We ran DFT-PBE on SrZnB₂O₅ (space group Pc, #7) and found that its density is 3.59 g/cm^3, its decomposition energy (negative if stable) is 42 meV atom⁻¹ and its atomisation energy per atom is 5.81 eV/atom. When cubic RbCdF3 (space group Pm-3m) is calculated with DFT-HSE06, the atomic volume is 17.6 Å³/atom. When AcPaO₄ (space group R3̄m, #166) is calculated with DFT-r2SCAN, the net spin moment is 0.00 Bohr magnetons per atom. We ran r2SCAN+U on FeVO₄·H₂O (space group C2/c, #15) and found that its net spin moment is 0.00 Bohr magnetons per atom. When V2O5 (space group R3) is calculated with r2SCAN+U, the atomic volume is 24.7 Å³/atom. Experiment gives V2O5 (Pmmn) a volume of 12.80 Å³/atom (292 K, diffraction). When LaCF (space group C2/m, #12) is calculated with r2SCAN+rVV10, the formation enthalpy is -2.24 eV/atom. When CaCr₂S₄ (space group Fd3̄m, #227) is calculated with DFT-r2SCAN, the net spin moment is 0.86 Bohr magnetons per atom. We ran r2SCAN+U fit to orders on CoMn2O4 (space group I41/a) (transition: Curie) and found that its Weiss temperature θ from a fit to spin-configuration energies is -177 K, its spin-wave bandwidth from exchange constants fitted to magnetic orderings is 43 meV and its magnon stiffness by total-energy mapping analysis is 118 meV Å². When CoMn2O4 (I41/amd) is measured, the Curie-Weiss temperature is -550 K (quenched from 1250 C). When Na₂BiO₂Cl (space group P2/c, #13) is calculated with HSE06+D3, the net spin moment is 0.00 Bohr magnetons per atom. When CaZnOS (space group P63mc) is calculated with DFT-HSE06, the calculated direct gap Eg^dir is 4.04 eV. In experiments on CaZnOS (P63mc), the band gap is 3.7 eV (hexagonal). When CoBe₅ (space group P3̄m1, #164) is calculated with DFT-r2SCAN, the formation enthalpy is -0.09 eV/atom. We ran DFT-PBE on GdCoSn (space group Pnma) and found that its atomic volume is 20.5 Å³/atom. When Sr₂Sb₂O₂S₃ (space group P1̄, #2) is calculated with DFT-HSE06, the calculated direct gap Eg^dir is 2.24 eV. Measurements on Sr2Sb2O2S3 (P21/c) find a band gap of 2.44 eV (powder, diffuse reflectance). We ran DFT-r2SCAN on NaAuO (space group I4/mmm) and found that its formation enthalpy is -0.94 eV/atom. When MnCr2CN2 (space group P3m1) is calculated with DFT-PBE, the bulk elastic modulus is 354 GPa. We ran DFT-r2SCAN on TiCoBe₂ (space group R3̄m, #166) and found that its highest magnetic moment on any atom is 1.22 μB, its magnetization is 0.27 T and its abs(P(EF)) is 3 %.